Computed values

| crystal | symmetry | case | theory | result | measured |
|---|---|---|---|---|---|
| HfNiGe | F-43m | - | DFT-r2SCAN | calculated energy band gap 0.71 eV | - |
| DyCu2In | Fm-3m | - | DFT-r2SCAN | volume per atom 17.7 Å³ per atom | volume = 17.91 Å³/atom (diffraction) |
| trigonal LiBaIrF$_6$ | P-31c | - | DFT-r2SCAN | K$_0$ 54 GPa | - |
| orthorhombic CoRhIrS$_4$ | Imma | double counting: following, bands: r2scan, kelvin: 600, wavelength: 633 | r2SCAN+DMFT at 600 K with no U on the anions, paramagnetic, at long wavelengths | static electronic refractive index (DFT+DMFT) 4.24 | - |
| monoclinic MnAl$_4$C$_2$ | C2/m | - | DFT-r2SCAN | K$_0$ 106 GPa | - |
| monoclinic Cd$_2$Ge$_2$AsP$_3$(10-1) | C2 | - | DFT-r2SCAN | γ$_{surf}$ 0.77 J m-2 | - |
| orthorhombic Ti$_2$WB$_4$ | Imm2 | - | Meep, on r2SCAN | dense-line contrast of the mask 96.5 %; reticle-induced offset in best focus between two pitches 5.7 nm | - |
| Li4ScTi3O8 | P-4m2 | - | DFT-r2SCAN | polarization-dependent reflectance difference (633 nm) 34 points; ⟨ε$_2$^inter⟩ (λ = 800–2500 nm) 4.3; mean absorption cross section per unit volume of a small sphere in water at wavelengths from 700 to 1350 nm 37.3 μm² per μm³; mean absorption cross section per unit volume of a small sphere in water at wavelengths from 400 to 700 nm 11.6 μm² per μm³ | - |
| rhombohedral SnGeF$_6$ | R-3 | - | r2SCAN+rVV10 | density ρ 4.54 g/cc; cohesion energy 4.16 eV atom⁻¹ | - |
| Sr2Ag2Hg2Nb3O10 | Cmmm | - | r2SCAN+rVV10 | minimum principal-axis plasma energy ħω_p,min 0.05 eV; E$_p$,mid/E$_p$,max of the three principal plasma energies 0.92; solar absorptivity of a planar surface 65 %; light transmittance τ$_v$ of a layer of thickness 10 nm under daylight illumination 73 %; plasmonic quality factor −ε$_1$/ε$_2$ at 633 nm 0.00; reflectance at 633 nm 26 % | - |
| Cr3TiN4 | P-6m2 | - | DFT-r2SCAN | total magnetic moment per atom 0.00 μ_B/atom | - |
| orthorhombic Cs$_5$SnBi$_2$P | Pnma | temperature: 300 | Boltzmann equation in r2SCAN+rVV10 | mean phonon thermal conductivity κ$_{ph}$ at 300 K calculated using r2SCAN with van der Waals corrections 0.26 W/m-K; lattice thermal conductivity along the least conductive direction at 300 K (BTE, r2SCAN) 0.22 W/m-K; highest-to-lowest directional ratio of lattice thermal conductivity κ$_l$ at 300 K obtained by solving the BTE with r2SCAN force constants 1.46; mean relative phonon linewidth at 300 K (BTE, r2SCAN) 5.01 %; off-diagonal share of the lattice thermal conductivity at 300 K from r2SCAN Boltzmann transport 40.60 % | - |
| rhombohedral CrVO$_3$ | R3c | - | r2SCAN+U | E$_{form}$ -2.44 eV atom⁻¹ | - |
| Li4MoO5 | P-1 | - | r2SCAN+U | total magnetic moment per atom 0.00 μ_B/atom | - |
| orthorhombic AsCl$_5$ | Pmmn | - | rev-vdW-DF2 | E$_{form}$ -0.58 eV atom⁻¹ | - |
| cubic Tl$_2$AlHf(AsO$_4$)$_3$ | P2$_1$3 | - | DFT-r2SCAN | volume per atom 14.1 Å³ per atom | - |